Experiment gives AlP (F-43m) a band gap of 2.45 eV (300 K). wurtzite AlP (space group P63mc) was studied in HSE06@PBE, where its calculated band gap equals 2.67 eV.
A two-dimensional (2D) nanosheet of Hf3S4Se2 (-0.5% uniaxial strain in its plane, at right angles to a shortest lattice vector) was studied in PBE0@PBE, where its calculated band gap equals 2.43 eV.
Experiment gives MnTe (P63/mmc) a band gap of 1.3 eV (roughly, an indirect gap, at liquid-helium temperature, on a bulk sample). MnTe (space group P63/mmc) (+2% biaxial strain in the (0001) plane) was studied in GGA-PBEsol, where its calculated band gap equals 0.00 eV.
Measurements on GaTe0.5Se0.5 (alloy, monoclinic, C2/m) find a band gap of 1.8 eV (nanostructure, photoluminescence). Within PBE+rVV10L, ordered GaTe0.5Se0.5 (space group P-6m2, #187) (-2.4% uniaxial strain along [11-20]) is found to have a calculated band gap of 0.32 eV.